compound; symmetry; case; theory; remark; result; measured
SrLa3Al8; P3m1; -; DFT (PBEsol); -; computed electronic band gap 0.00 eV; -
PtNiGe2Si2; R-3m; +1.2% uniaxial strain along [0001]; HISS; -; computed electronic band gap 0.00 eV; -
RbVN2; Fd-3m; -; DFT (PBEsol); -; computed electronic band gap 0.56 eV; -
ZnSnBi2; I-42d; -; MS-PBEl; -; density of electronic states g(E) within roughly 0.2 eV on either side of the Fermi level 0.105 states/eV per atom; -
La2CdCu; P4/mmm; -; DFT (PBEsol); -; lowest ω_opt(Γ) (< 0 if imaginary) 73.88 cm-1; -
WNi2; Immm; -1% biaxial strain in the (001) plane; hybrid DFT (HSE06); -; V/N 11.9 Å3/atom; -
BaEu4Y; P4/mmm; -; PET-OMat-S (machine-learned potential); -; lowest ω_opt(Γ) (< 0 if imaginary) 30.36 cm-1; -
orthorhombic Bi2Se3; Pnma; -; HSE06+D3(BJ); -; V/N 26.5 Å3/atom; volume = 28.11 Å³/atom (diffraction)
Ag2LaCu; F-43m; -; MACE-MPA-0 (machine-learned potential); -; heat of formation -0.12 eV atom⁻¹; -
SrH2S2; P-3m1; -; PET-MAD-S 1.6+D3(BJ) (machine-learned potential); -; V/N 21.7 Å3/atom; -
ScHfTaO6; P42nm; +4.5% uniaxial strain along [100]; G0W0+BSE; -; "electron–hole binding energy of the lowest direct excitonic state 0.535 eV; n at 589 nm including e–h interaction 2.233"; -
In3Al2P3N2; R3m; -; DFT (PBEsol); -; "shear modulus (VRH average) 27.21 GPa; Young's modulus E in the Hill approximation 74.07 GPa; stiffness matrix element C11 115.7 GPa; stiffness matrix element C12 76.71 GPa; stiffness matrix element C13 59.17 GPa; stiffness matrix element C33 188.2 GPa"; -
PdAl2; Fm-3m; -; WC; -; "density of electronic states g(E) within roughly 0.2 eV on either side of the Fermi level 0.384 states/eV per atom; ⟨vF⟩ 10.63 10⁵ m/s"; -
B2AsN; P-4m2; -; rev-vdW-DF2; -; V/N 9.6 Å3/atom; -
Ag4C2SO5; Pm; -; HSEsol; doubtful: the cell and its end members may not have kept one structure; alloy formation enthalpy from the P21/m parent compounds Ag2CO3 and Ag2CS3 -1.213 meV atom⁻¹; -
AgGa3As2S2; P-4m2; -; BLYP; -; bulk modulus 49 GPa; -
Li2CaOS; P4/mmm; -; HSE06+BSE; -; n at 589 nm including e–h interaction 2.236; -
LuGdO4; Cm; -; PBEsol+SOC; -; "maximum local spin moment 6.733 μ_B; largest absolute orbital contribution to an atom's magnetic moment 0.016 μ_B"; -
TiSe; P63/mmc; -1% uniaxial strain along [0001]; DFT (LDA); -; lowest ω_opt(Γ) (< 0 if imaginary) 179.9 cm-1; -
ordered Cd0.4Hg0.4Zn0.2S; R3m; +1.5% biaxial strain in the (0001) plane, other dimensions held; PET-OMAD-S (machine-learned potential); -; lowest ω_opt(Γ) (< 0 if imaginary) 21.58 cm-1; -
GaAl2P3; P3m1; at 1.5 GPa; HSEsol; -; computed electronic band gap 2.12 eV; -
RhCu; P4/nmm; -; DFT (r2SCAN); -; resistivity ρ at 300 K 13.8 uOhm cm; -
RbAgTe; P63/mmc; -; DFT (PBEsol); -; CBM effective mass 0.06 m_e; -
Ba2CdH6; P-3m1; on the lattice of Ba2MgH6; WC+SOC; -; computed Eg^dir 1.289 eV; -
CaSeO4; I41/amd; -; DFT (r2SCAN); without LO-TO splitting; ω_max(Γ) 895 cm-1; -
scheelite-type CaWO4; -; -; DFT (LDA); -; V/N 12.2 Å3/atom; volume = 13.04 Å³/atom (298 K, diffraction)
TaVIr10; C2/m; -; DFT (PBEsol); doubtful: it relaxed to a cell whose proportions differ from the given one's by over 8%; heat of formation -0.36 eV atom⁻¹; -
HfSn3S3Se5; P3m1; +1.5% uniaxial strain along [11-20], other dimensions held; SevenNet-0+D3(BJ) (machine-learned potential); without LO-TO splitting; ω_max(Γ) 287 cm-1; -
CuInSiS4; I-4; -; PET-OMAD-S+D3(BJ) (machine-learned potential); -; "shear modulus (VRH average) 22.19 GPa; Young's modulus E in the Hill approximation 57.66 GPa; stiffness matrix element C11 68.60 GPa; stiffness matrix element C12 27.20 GPa; stiffness matrix element C13 44.54 GPa; stiffness matrix element C33 65.81 GPa"; -
In5Al2P4As3; R3m; on the lattice of Ga5Al2P4As3; DFT (r2SCAN); -; computed electronic band gap 1.06 eV; -
Ba3STe2; P-3m1; -; WC; -; mh* (harmonic average over directions) 0.454 m_e; -
Au2CdSiS4; Pmn21; -; DFT (r2SCAN); -; CBM effective mass 0.59 m_e; -